[r2SCAN+rVV10] orthorhombic As2Ba5O2 (Ima2): incompressibility = 43 GPa
[DFT (r2SCAN)] Ti5NbC5 (Cm): incompressibility = 220 GPa
[DFT (PBEsol)] Y5Mg24 (I-43m): incompressibility = 41 GPa
[DFT (r2SCAN)] triclinic Fe13O30Ti7 (P1): incompressibility = 198 GPa
[DFT (r2SCAN)] orthorhombic Ce2InRu2 (Cmmm): incompressibility = 99 GPa
[DFT (r2SCAN)] tetragonal Mn2PrSi2 (I4/mmm): incompressibility = 90 GPa
[DFT (r2SCAN)] orthorhombic O3SrZn2 (Cmc2_1): incompressibility = 113 GPa
[r2SCAN+U] monoclinic MgMnNa2O4 (P2/c): incompressibility = 122 GPa
[DFT (r2SCAN)] cubic C8TaTi7 (Fm-3m): incompressibility = 273 GPa
[r2SCAN+rVV10] RbSrCl3 (R-3): incompressibility = 18 GPa
[DFT (r2SCAN)] LaIrSn (P-62m): incompressibility = 112 GPa
[r2SCAN+rVV10] aluminum antimonide: incompressibility = 57 GPa [lab value: bulk modulus 59.2 GPa]
[DFT (r2SCAN)] α-gallium phosphate (P3_121): incompressibility = 42 GPa
[DFT (r2SCAN)] tetragonal Cu2OSc4 (I4/mmm): incompressibility = 97 GPa
[r2SCAN+U] double perovskite CrMn2O6Sb: incompressibility = 194 GPa
[r2SCAN+rVV10] Co (Fm-3m): incompressibility = 219 GPa [lab value: bulk modulus 182 GPa (300 K)]